First-principles data

Crystal	Space group	Functional	ΔH_f [eV/atom]	observed
Sm2Bi4O9	Ibam	DFT-LDA	-2.22	-
TaOsTe4	Pmn21	r²SCAN+rVV10	-0.28	-
Na₂MgPb	P6₃/mmc, no. 194	r2SCAN meta-GGA	-0.25	-
K₂Cu₂Te₅	Cmcm, no. 63	r²SCAN+rVV10	-0.51	-
In₂ZrBr₆	P4/mnc, no. 128	vdW-DF-cx	-1.10	-
chalcopyrite CuGaS2	I-42d	r2SCAN meta-GGA	-0.71	-
NaAs₄O₆Br	P6/mmm, no. 191	r²SCAN+rVV10	-1.36	-
potassium trichloride	C2/m, no. 12	r²SCAN+rVV10	-1.24	-
K₃Na₂AlO₄	P4₂/nnm, no. 134	DFT (PBE)	-1.61	-
Pt2AgSn2	P-3m1	r2SCAN meta-GGA	-0.40	-
carborundum	Pnnm, no. 58	r2SCAN meta-GGA	-0.26	SiC (3C, F-43m): formation enthalpy -62.7 kJ/mol (298 K)
strontium pyroniobate	Imma, no. 74	r2SCAN meta-GGA	-3.16	-
ZnTaAsO₆	P312, no. 149	r2SCAN meta-GGA	-1.99	-
LaOs₂B₂	Fddd, no. 70	r2SCAN meta-GGA	-0.52	-
lanarkite-type lead oxymolybdate	-	r2SCAN meta-GGA	-1.80	formation enthalpy -1.651 eV/atom (298.15 K, solution calorimetry)
Nd₃Lu₄Mg₁₃	P4mm, no. 99	r2SCAN meta-GGA	-0.08	-